[HSE06] trigonal Lu2PdAl6 (space group No. 164): calculated band-gap energy = 0.00 eV
[HSE06] PbHg2MgTeS3 (space group P1): calculated band-gap energy = 2.29 eV
[rev-vdW-DF2] monoclinic As4Se5 (space group No. 11), at a pressure of 1.5 GPa: calculated band-gap energy = 0.94 eV
[HSE06] tetragonal Hf3Mo2Pd (space group No. 123), using the Nb3Mo2Pd cell parameters: calculated band-gap energy = 0.00 eV
[HSE06+D3(BJ)] trigonal ordered Hf0.5Zr0.5S2 (space group No. 164): calculated band-gap energy = 1.69 eV
[HSE06] orthorhombic ordered GaP0.25As0.75 (space group No. 38): calculated band-gap energy = 1.66 eV [experiment: GaP0.25As0.75 (alloy, F-43m): band gap 1.72 eV (film, photoluminescence)]
[HSE06] cubic ZrWNb2 (space group No. 225), using the ZrWMo2 cell parameters: calculated band-gap energy = 0.00 eV
[DD-r²SCANH] AlB2N2P (space group I-4m2), at 10 GPa: calculated band-gap energy = 2.12 eV
[AM05] cubic MgPtAs (space group No. 216): calculated band-gap energy = 0.00 eV
[sX-LDA] PtN2 (space group Pa-3), -0.75% uniaxial strain along [001]: calculated band-gap energy = 1.80 eV
[HISS+SOC] orthorhombic Sc2GaN3 (space group No. 63): calculated band-gap energy = 2.34 eV
[HSE12] monoclinic ordered Ga0.25Al0.75N (space group No. 12), -3% biaxial strain in (001), no Poisson relaxation: calculated band-gap energy = 5.37 eV [experiment: Ga0.25Al0.75N (alloy, wurtzite, P63mc): band gap 5.25 eV (film, 300 K, deep-UV photoluminescence)]
[sX-LDA] CaP3 (space group C2/m), on the lattice of BaP3: calculated band-gap energy = 1.02 eV
[HSE06] BaPb2N2 (space group P-3m1): calculated band-gap energy = 1.02 eV
[HSEsol] NiAu (space group P4/nmm), at 8 GPa: calculated band-gap energy = 0.00 eV
[DD-RSH-CAM] rhombohedral CsBrF2 (space group No. 166): calculated band-gap energy = 8.32 eV